Simulation summary

According to vdW-DF-cx, tetragonal NaYTe4O10 (space group No. 133) has an a-axis length of 8.934 Å and a unit-cell parameter c of 13.424 Å. In the lab, it shows a = 8.934, c = 13.485 Å (298 K, diffraction).

At the optB88-vdW level, NiPS3 (space group C2/m) shows a formation energy from the elements of -0.29 eV per atom.

According to DFT-r2SCAN, monoclinic HfO2 (space group No. 14) has an atomic volume of 11.5 A^3/atom. As measured, HfO2 (P21/c) has a volume of 11.53 Å³/atom (diffraction).

According to DFT-r2SCAN, Cr3Si-type V3Ge has a C33 of 294 GPa, a C44 of 61.2 GPa and a C66 of 61.2 GPa. As measured, it has a C44 of 69.55 GPa (A15, single crystal, 298 K).

According to rVV10, cubic Ce3Pd3Bi4 (space group No. 220) has a theoretical min. direct gap of 0.25 eV.

According to r2SCAN+rVV10, hexagonal Ti2GaN (space group No. 194) has an orientation-averaged shear modulus G of 123 GPa, an isotropic Young's modulus of 299 GPa, an isotropic Poisson's ratio of 0.216, a C11 of 333 GPa, a C12 of 84.0 GPa and a C13 of 109 GPa.

At the PBE+D3 level, Cr3Si (space group Pm-3n) shows an atomic volume of 11.2 A^3/atom. In experiments on Cr3Si (Pm-3n), the volume is 11.81 Å³/atom (diffraction).

According to HSE06+D3, RbSb (space group P212121) has a theoretical min. direct gap of 1.22 eV. Measurements on it find a band gap of 0.88 eV.